First-principles data

According to PBE+D3(BJ), an isolated sheet of monoclinic Hf$_2$ZrS$_5$Te [Cm, #8] (thickness 1 layer) (remark: doubtful) has a CBM depth below vacuum of 5.09 eV.
At the r2SCAN level, an isolated sheet of rhombohedral Zn$_2$PBr [R3m, #160] (3-layer) (remark: doubtful) shows a CBM depth below vacuum of 4.08 eV.
According to PBEsol, a (11$\bar{2}$0) slab of trigonal ordered CdSe$_{0.5}$Te$_{0.5}$ [P3m1, #156] (t$_{film}$ = 6.7 Å) has a CBM depth below vacuum of 3.89 eV.
When GeSe (Pnma) is measured, the electron affinity is 4.27 eV (ionisation energy less the band gap). According to LDA, an isolated sheet of α-germanium monoselenide (2-layer) has a CBM depth below vacuum of 4.00 eV.
At the PBE level, a (11$\bar{2}$0) slab of trigonal AlYO$_3$ [P3m1, #156] (t$_{film}$ = 8.3 Å) shows a CBM depth below vacuum of 1.73 eV.
According to r2SCAN, a (001) slab of orthorhombic InCl (indium(I) chloride) [Cmcm, #63] (t$_{film}$ = 9.0 Å) has a CBM depth below vacuum of 3.24 eV.
At the HSE06@PBE level, a (11$\bar{2}$0) slab of trigonal Ga$_2$AlAs$_3$ [P3m1, #156] (t$_{film}$ = 4.1 Å) shows a CBM depth below vacuum of 3.37 eV.
At the r²SCAN+D3(BJ) level, an isolated sheet of monoclinic Bi$_3$SbTe$_6$ [Pm, #6] (thickness 1 layer) shows a CBM depth below vacuum of 4.31 eV.
According to r2SCAN, a (11$\bar{2}$0) slab of hexagonal SrAgAs [P6$_3$/mmc, #194] (t$_{film}$ = 6.7 Å) has a CBM depth below vacuum of 3.93 eV.
According to LDA, a sheet of LiSbO2 [P4mm] (1 layer) (remark: doubtful) has a CBM depth below vacuum of 3.31 eV.
At the PBE level, a (001) slab of trirutile iron tellurate (t$_{film}$ = 9.0 Å) (remark: not the ground state) shows a CBM depth below vacuum of 5.45 eV.
According to r2SCAN, a (001) slab of tetragonal ZrGeO$_4$ (zirconium germanate) [I4$_1$/a, #88] (t$_{film}$ = 10.5 Å) has a CBM depth below vacuum of 3.39 eV.
Experimentally, GaAs (F-43m) has an electron affinity of 4.07 eV (300 K). At the PBEsol level, a (10$\bar{1}$0) slab of wurtzite gallium(III) arsenide (t$_{film}$ = 14.1 Å) shows a CBM depth below vacuum of 4.29 eV.
According to PBE, a neutral W vacancy (V$_{W}$) in a sheet of WS$_2$ (tungsten disulphide) (36-atom simulation cell) has a CBM depth below vacuum of 5.36 eV.
At the PBEsol level, a (11$\bar{2}$0) slab of rhombohedral Al$_2$CS [R3m, #160] (t$_{film}$ = 5.2 Å) shows a CBM depth below vacuum of 4.44 eV.
At the LDA level, a (010) slab of orthorhombic ordered Sn$_{0.5}$Ge$_{0.5}$O$_2$ [Cmmm, #65] (t$_{film}$ = 9.8 Å) shows a CBM depth below vacuum of 6.56 eV.
According to r2SCAN, a (100) slab of orthorhombic NbVO$_5$ [Pmn2$_1$, #31] (t$_{film}$ = 5.6 Å) has a CBM depth below vacuum of 5.14 eV.
At the LDA level, the (010) surface of Ga3Al3As3Bi2Sb [Cm] (6.4 Å film) shows a CBM depth below vacuum of 4.76 eV.
At the LDA level, the (100) surface of Sr2HfSnO6 [I4/m] (11.3 Å film) shows a CBM depth below vacuum of 3.56 eV.
At the HSE06@PBE level, a (110) slab of cubic ZrSiO$_4$ (zirconium orthosilicate) [F$\bar{4}$3m, #216] (t$_{film}$ = 5.8 Å) shows a CBM depth below vacuum of 3.63 eV.
According to PBE, an isolated sheet of Hf$_4$P$_2$Se$_3$SCl$_2$ (remark: doubtful) has a CBM depth below vacuum of 5.00 eV.
According to HSE06, a (11$\bar{2}$0) slab of rhombohedral ordered AlAs$_{0.8}$Sb$_{0.2}$ [R3m, #160] (t$_{film}$ = 6.1 Å) (remark: doubtful: the step to a band edge, which was taken from another method's bands, may not hold here) has a CBM depth below vacuum of 4.92 eV.
At the PBE+D3(BJ) level, an isolated sheet of 1T-SnSSe (thickness 1 layer) (remark: doubtful) shows a CBM depth below vacuum of 5.08 eV.
According to PBE+D3(BJ), a (010) slab of monoclinic Al$_6$As$_5$P [Cm, #8] (t$_{film}$ = 6.0 Å) has a CBM depth below vacuum of 4.93 eV.
According to PBE, a (100) slab of tetragonal ordered Hf$_{0.5}$Zr$_{0.5}$O$_2$ [I$\bar{4}$m2, #119] (t$_{film}$ = 6.0 Å) has a CBM depth below vacuum of 2.93 eV.
According to PBE, the (110) surface of HfSnS4 [Imma] (7.7 Å film) has a CBM depth below vacuum of 5.27 eV.
Measurements on PbSe (Fm-3m) find an electron affinity of 4.2 eV. At the SCAN level, a (001) slab of rock-salt lead(II) selenide [Fm$\bar{3}$m, #225] (t$_{film}$ = 9.3 Å) shows a CBM depth below vacuum of 3.69 eV.
According to PBE, the (110) surface of CdPdO2 [Pmna] (7.0 Å film) has a CBM depth below vacuum of 4.80 eV.
At the PBEsol level, an isolated sheet of trigonal TiAsCl [P3m1, #156] (thickness 1 layer) (remark: doubtful) shows a CBM depth below vacuum of 4.59 eV.
At the PBE level, the (10-10) surface of 2H-SiC [P63mc] (10.7 Å film, hydrogen-capped) shows a CBM depth below vacuum of 2.19 eV.
At the HSE06@PBE level, the (11-20) surface of ZrSiC2 [P63mc] (8.2 Å film) shows a CBM depth below vacuum of 2.36 eV.
According to PBEsol, a (010) slab of monoclinic GeHfO$_4$ [P2$_1$/m, #11] (t$_{film}$ = 5.8 Å) has a CBM depth below vacuum of 3.32 eV.